DFT results

HSE06 run on Ag₃SbS₂Se₂ (C2, no. 5), Cl at the S position (ClS), 1/8 substitution finished: calculated width of the largest electronic gap close to EF = 0.738 eV, calculated occupied-unoccupied gap = 0.000 eV
vdW-DF-cx+U run on Rb₂AgFeF₆ (Fm-3m, no. 225) (remark: not the ground state) finished: calculated width of the largest electronic gap close to EF = 1.820 eV, calculated occupied-unoccupied gap = 1.820 eV
DD-r²SCANH run on beta-lutetium disilicate, H at the O position (HO) (site 3 of 3), 1/28 substitution finished: calculated width of the largest electronic gap close to EF = 3.817 eV, calculated occupied-unoccupied gap = 3.675 eV, total spin moment ms of the cell = 1 μB, highest spin moment of any atom = 0.099 μB; vs experiment: undoped Lu2Si2O7 (C2/m): optical gap 7.15 eV (10 K, exciton peak in synchrotron VUV luminescence excitation)
r²SCAN run on RbKAuSb (Amm2, no. 38), Te at the Sb position (TeSb) (10-fold site), 1/8 substitution finished: calculated width of the largest electronic gap close to EF = 0.721 eV, calculated occupied-unoccupied gap = 0.000 eV
HSE06 run on K3AuSn4 (Pmmn), Sb substituting for Sn (site 2 of 2), 1 in 16 (remark: doubtful) finished: calculated width of the largest electronic gap close to EF = 0.346 eV
PBEsol run on scheelite strontium tungsten oxide (I4₁/a, no. 88), Pt at the W position (PtW), 10% Pt doping (remark: doubtful: the cell isn't fully relaxed) finished: calculated width of the largest electronic gap close to EF = 0.968 eV, calculated occupied-unoccupied gap = 0.946 eV
r²SCAN run on PbPoMnO₆ (P312, no. 149), neutral interstitial Pb (Pbᵢ), periodic cell with 27 atoms finished: calculated width of the largest electronic gap close to EF = 0.362 eV, calculated occupied-unoccupied gap = 0.255 eV
HSE06 run on Ga₂Ge₂O₇ (C2/m, no. 12), In at the Ge position (InGe), 1/6 substitution finished: calculated width of the largest electronic gap close to EF = 2.348 eV, calculated occupied-unoccupied gap = 1.508 eV, total spin moment ms of the cell = 1 μB, highest spin moment of any atom = 0.758 μB
LDA run on ilmenite-type zinc metatitanate (R-3, no. 148), Ga at the Zn position (GaZn), 1/8 substitution finished: calculated width of the largest electronic gap close to EF = 2.886 eV, calculated occupied-unoccupied gap = 0.000 eV; vs experiment: undoped ZnTiO3 (R-3): band gap 3.1 eV
DD-RSH-CAM run on alpha-nickel(II) molybdate, Si at the Ni position (SiNi) (site 2 of 2), 1/4 substitution (remark: doubtful) finished: calculated width of the largest electronic gap close to EF = 1.903 eV, calculated occupied-unoccupied gap = 1.682 eV, total spin moment ms of the cell = 4 μB, highest spin moment of any atom = 1.799 μB; vs experiment: undoped NiMoO4 (monoclinic alpha-NiMoO4, C2/m): band gap 2.35 eV (powder, UV-Vis absorption)
HSE06 run on MgCd3Zn2O6 (R3), neutral Cd vacancy, 24-atom cell finished: calculated width of the largest electronic gap close to EF = 0.801 eV, calculated occupied-unoccupied gap = 0.181 eV, total spin moment ms of the cell = 2 μB, highest spin moment of any atom = 0.679 μB
GAM run on HgZnSTe (I2₁2₁2₁, no. 24), neutral Hg vacancy (VHg), periodic cell with 32 atoms finished: calculated width of the largest electronic gap close to EF = 0.861 eV, calculated occupied-unoccupied gap = 0.861 eV
HSE06 run on In₄GaPAs₄ (Cm, no. 8), neutral O interstitial (Oᵢ), periodic cell with 30 atoms finished: calculated width of the largest electronic gap close to EF = 0.762 eV, calculated occupied-unoccupied gap = 0.762 eV
r²SCAN+rVV10 run on CaMn₂SnO₆ (R3, no. 146) (remark: doubtful) finished: calculated width of the largest electronic gap close to EF = 0.681 eV
PBEsol run on nickel titanium oxide (NiTiO₃) (R3c, no. 161), Cu at the Ni position (CuNi), 1/8 substitution (remark: not the ground state) finished: calculated width of the largest electronic gap close to EF = 0.338 eV, calculated occupied-unoccupied gap = 0.000 eV
HSE06 run on ordered Sn₀.₁₂₅Si₀.₈₇₅C (C2, no. 5), N at the C position (NC) (site 1 of 4), 1/24 substitution (remark: doubtful: the cell isn't fully relaxed) finished: calculated width of the largest electronic gap close to EF = 2.185 eV, calculated occupied-unoccupied gap = 0.000 eV
rev-vdW-DF2 run on ordered HfS₀.₈Se₁.₂ (P-1, no. 2), As at the S position (AsS) (site 2 of 2), 1/8 substitution finished: calculated width of the largest electronic gap close to EF = 0.299 eV, calculated occupied-unoccupied gap = 0.000 eV; vs experiment: undoped HfS0.8Se1.2 (alloy, CdI2-type layered hexagonal, P-3m1): band gap 1.54 eV (300 K, optical absorption)
HSE06 run on ordered GaAs₀.₅Sb₀.₅ (P1, no. 1), Cd at the Ga position (CdGa) (site 4 of 4), 1/16 substitution finished: calculated width of the largest electronic gap close to EF = 0.365 eV, calculated occupied-unoccupied gap = 0.000 eV; vs experiment: undoped GaAs0.5Sb0.5 (alloy, F-43m): band gap 0.81 eV
PBE0 run on ordered Cd₀.₄Zn₀.₆S (C2, no. 5), Hg at the Zn position (HgZn) (site 2 of 2), 1/9 substitution finished: calculated width of the largest electronic gap close to EF = 3.148 eV, calculated occupied-unoccupied gap = 3.148 eV
DD-r²SCANH run on Na2ScCrO4 (P2/m) finished: calculated width of the largest electronic gap close to EF = 5.431 eV, calculated occupied-unoccupied gap = 5.431 eV, highest spin moment of any atom = 2.908 μB
MVS run on hafnon (hafnium orthosilicate) finished: calculated width of the largest electronic gap close to EF = 6.330 eV, calculated occupied-unoccupied gap = 6.330 eV; vs experiment: HfSiO4 (amorphous): band gap 6.0 eV
rVV10 run on PbZnS2 (P3m1), neutral Pb vacancy (4-fold site), 32-atom cell finished: calculated width of the largest electronic gap close to EF = 0.321 eV, calculated occupied-unoccupied gap = 0.000 eV
HISS run on Cd₂Zn₅Te₇ (R3m, no. 160), Tl at the Cd position (TlCd) (site 1 of 2), 1/6 substitution finished: calculated width of the largest electronic gap close to EF = 0.814 eV, calculated occupied-unoccupied gap = 0.475 eV, total spin moment ms of the cell = 1 μB, highest spin moment of any atom = 0.189 μB
HSEsol run on scandium sesquiselenide (Sc₂Se₃) (Fddd, no. 70), Si at the Se position (SiSe) (site 1 of 2), 1/24 substitution finished: calculated width of the largest electronic gap close to EF = 0.790 eV, calculated occupied-unoccupied gap = 0.790 eV, total spin moment ms of the cell = 2 μB, highest spin moment of any atom = 0.406 μB; vs experiment: undoped Sc2Se3 (Fddd): band gap 2.13 eV
optB88-vdW run on barium lutetium tantalate (Ba₂LuTaO₆) (Fm-3m, no. 225) finished: calculated width of the largest electronic gap close to EF = 3.448 eV, calculated occupied-unoccupied gap = 3.448 eV
r²SCAN50 run on In₇GaSe₅S₃ (P3m1, no. 156) finished: calculated width of the largest electronic gap close to EF = 3.338 eV, calculated occupied-unoccupied gap = 3.338 eV
rSCAN run on Bi6MoO12 (R-3) finished: calculated width of the largest electronic gap close to EF = 2.167 eV, calculated occupied-unoccupied gap = 2.167 eV
HLE17 run on WMoSSe₃ (P2/m, no. 10), Bi at the Se position (BiSe) (site 3 of 3), 1/12 substitution finished: calculated width of the largest electronic gap close to EF = 0.594 eV, calculated occupied-unoccupied gap = 0.000 eV
PBEsol run on BaTiO3 (C2/m), neutral O vacancy (site 3 of 3), 30-atom cell finished: calculated width of the largest electronic gap close to EF = 2.942 eV, calculated occupied-unoccupied gap = 0.274 eV; vs experiment: undoped BaTiO3 (perovskite, P4mm): band gap 3.3 eV (approximate)
DD-RSH-CAM run on Ag₃PSe₄ (Pmn2₁, no. 31) finished: calculated width of the largest electronic gap close to EF = 1.634 eV, calculated occupied-unoccupied gap = 1.634 eV
HSE06 run on potassium manganese trifluoride (KMnF₃) (I4/mcm, no. 140), Fe at the Mn position (FeMn), 1/8 substitution (remark: doubtful) finished: calculated width of the largest electronic gap close to EF = 3.796 eV
evGW@r²SCAN run on Bi₂InSe₄I (C2/m, no. 12), neutral Se vacancy (VSe) (next to 2 Bi and 1 In), periodic cell with 24 atoms finished: calculated width of the largest electronic gap close to EF = 1.552 eV, calculated occupied-unoccupied gap = 1.552 eV